Simulation summary

Compound & Space group & Case & Method & Remark & Result & experiment \\
\hline
VBr3 & - & two-dimensional structure & DFT (PBE) & - & largest single-site spin moment (m_max) 1.822 μ_B & - \\
CsFe2P6O18 & Cm & - & r2SCAN meta-GGA & - & largest single-site spin moment (m_max) 4.010 μ_B & - \\
CuTeMoO6 & - & two-dimensional structure & r2SCAN meta-GGA & - & largest single-site spin moment (m_max) 0.698 μ_B & - \\
Ni3ZnTa2O9 & P3c1 & - & PBE+U & - & largest single-site spin moment (m_max) 1.790 μ_B & - \\
Mn2Sb2Te5 & P-3m1 & sheared by +4.5% between the [1-100] and [0001] axes & HSEsol & - & largest single-site spin moment (m_max) 4.482 μ_B & - \\
Ba2MnB6O12 & R-3 & - & r2SCAN meta-GGA & - & largest single-site spin moment (m_max) 4.600 μ_B & - \\
BiFeO3 & R3m & - & r²SCAN+rVV10 & - & largest single-site spin moment (m_max) 3.951 μ_B & BiFeO3 (perovskite, R3c): ordered moment 3.7 μB (for Fe, neutron diffraction) \\
CdMnTe2 & Cm & +2.25% shear strain between [100] and [010] & DFT (PBEsol) & - & largest single-site spin moment (m_max) 4.116 μ_B; strain-induced change in total energy 0.651 meV atom⁻¹; shearing stress (τ) 0.293 GPa & - \\
LuVB2O6 & R-3 & - & r2SCAN meta-GGA & - & largest single-site spin moment (m_max) 1.870 μ_B & - \\
Fe2RhO4 & Fd-3m & - & PBE+U & - & largest single-site spin moment (m_max) 4.210 μ_B & - \\
Lu2Ni3Ge5 & Ibam & - & DFT (PBE) & - & largest single-site spin moment (m_max) 0.000 μ_B & - \\
Cd4MnSe5 & R3m & - & DFT (PBEsol) & - & largest single-site spin moment (m_max) 4.288 μ_B & - \\
BaFe2TiO6 & R3 & - & DFT (PBE) & - & largest single-site spin moment (m_max) 3.685 μ_B; directionally averaged hole effective mass (harmonic mean) 1.931 m0 & - \\
Cu2HgSiO4 & P-3m1 & - & HSE06 hybrid DFT & - & largest single-site spin moment (m_max) 0.196 μ_B & - \\
spinel MnCr2O4 & - & - & DFT (PBEsol) & not the ground state & largest single-site spin moment (m_max) 3.837 μ_B & - \\
ScCuCr2S4 & P4/mmm & at 5 GPa & DFT-LDA & - & largest single-site spin moment (m_max) 0.003 μ_B & - \\
Y3CoSi3 & C2/m & - & DFT (PBE) & - & largest single-site spin moment (m_max) 0.000 μ_B & - \\
Ta4NiP & P4/mcc & - & DFT (PBE) & - & largest single-site spin moment (m_max) 0.000 μ_B & - \\
HfNbTi2O8 & Cmm2 & sheared by +1.5% between the [100] and [001] axes & r²SCAN+D3(BJ)-ATM & - & largest single-site spin moment (m_max) 0.307 μ_B & - \\
Mn5Ni3O12 & Im-3 & - & r2SCAN meta-GGA & - & largest single-site spin moment (m_max) 4.600 μ_B & - \\
Fe3Tl3Ge2O7 & P-1 & - & PBE+U & - & largest single-site spin moment (m_max) 3.720 μ_B & - \\
CrI3 & - & two-dimensional structure, ε_biax = +3% in plane & WC & - & largest single-site spin moment (m_max) 2.805 μ_B & - \\
Sr2TiMnO6 & Fm-3m & - & DFT (PBE) & not the ground state & largest single-site spin moment (m_max) 2.659 μ_B & - \\
Eu2CoSn2O7 & P-421m & - & PBE+U & - & largest single-site spin moment (m_max) 6.720 μ_B & - \\
NiO & R-3m & - & PBE+U & - & largest single-site spin moment (m_max) 1.707 μ_B & ordered moment 1.94 μB (for Ni, 2 K, neutron powder diffraction) \\
LiNi2P2O8 & P21/c & - & r2SCAN meta-GGA & - & largest single-site spin moment (m_max) 1.490 μ_B & - \\
BaSrNiO3 & Imm2 & - & DFT (PBEsol) & - & largest single-site spin moment (m_max) 0.126 μ_B & - \\
SbFeO3 & P4mm & - & DFT (PBE) & not the ground state & largest single-site spin moment (m_max) 4.374 μ_B & - \\
FeCo2F9 & P1 & - & r2SCAN meta-GGA & - & largest single-site spin moment (m_max) 4.220 μ_B & - \\
Co2InVO6 & Cmcm & - & r2SCAN meta-GGA & - & largest single-site spin moment (m_max) 2.670 μ_B & - \\
V2Sn2S7Se & P3m1 & - & r2SCAN meta-GGA & - & largest single-site spin moment (m_max) 1.262 μ_B & - \\
B2 CoAl & - & - & DFT (PBE) & doubtful & largest single-site spin moment (m_max) 0.000 μ_B & - \\